Q: What does MACE-MPA-0 (machine-learned potential) give for AuAg3 (Cmmm)?
A: The average volume per atom is 17.9 Å^3/atom.

Task: estimate the PBE result for Ga2AlN3 (Cc) (biaxially strained by -1% in the (001) plane).
Answer: longest Al–neighbour distance in the first coordination sphere 1.906 angstrom and (001) out-of-plane strain 0.393 %

Q: What does PBEsol give for Ag (Fm-3m)?
A: The N(E) within ~0.2 eV of EF is 0.263 states/eV per atom, the average electron speed at the Fermi level is 14.18 10⁵ m/s, the Voigt–Reuss–Hill shear modulus is 34.50 GPa, the E_VRH is 94.39 GPa, the elastic constant C11 is 143.6 GPa and the elastic constant C12 is 107.0 GPa.
In experiments on it, the shear modulus is 29 GPa (polycrystal, cast block, average over directions, torsion), the Young's modulus is 82.7 GPa (293 K, isotropic aggregate), the C11 is 124 GPa (single crystal, 300 K) and the C12 is 91.5 GPa (single crystal, 293 K, ultrasonic).

Task: estimate the rev-vdW-DF2 result for Mo3SnS8 (P-6m2).
Answer: N(E) within ~0.4 eV of EF 0.090 states/eV per atom

Q: What does PET-OMAD-S (machine-learned potential) give for Ag3Cu3SnSb (Pmm2)?
A: The average volume per atom is 16.4 Å^3/atom.

Q: What does r2SCAN give for SrZnF4 (Cmc21)?
A: The formation energy is -3.40 eV/atom.

Q: What does PBEsol give for SrGaGeH (P3m1) (biaxially strained by +2% in the (10-10) plane)?
A: The average volume per atom is 19.8 Å^3/atom.

Task: estimate the HSE06@PBE result for SiC (P63mc) (-1% biaxial strain in the (0001) plane).
Answer: calculated smallest direct gap 4.130 eV
Experimentally, unstrained SiC (cubic, F-43m) has a smallest direct gap of 6.0 eV (300 K).

Q: What does rev-vdW-DF2 give for C (Fd-3m)?
A: The Voigt–Reuss–Hill shear modulus is 516.9 GPa, the E_VRH is 1110 GPa, the elastic constant C11 is 1048 GPa, the elastic constant C12 is 127.9 GPa and the elastic constant C44 is 558.6 GPa.
As measured, it has a shear modulus of 535.7 GPa (295 K, Voigt-Reuss-Hill average of measured elastic constants), a Young's modulus of 1000 GPa (diamond), a C11 of 1076.4 GPa (cubic, 298 K), a C12 of 125 GPa (diamond, single crystal, 298 K, adiabatic) and a C44 of 578 GPa (diamond, single crystal, 298 K, adiabatic).

Q: What does PET-OMAD-S (machine-learned potential) give for ordered Ta0.5Nb0.5P (P-6m2) (remark: without LO-TO splitting)?
A: The highest Γ-point phonon frequency is 394 1/cm.

Task: estimate the PBEsol result for WN (F-43m).
Answer: average volume per atom 12.4 Å^3/atom
In experiments on WN (P-6m2), the volume is 10.23 Å³/atom (diffraction).

Q: What does rev-vdW-DF2 give for GeSc4Te7 (P-3m1)?
A: The average volume per atom is 29.2 Å^3/atom.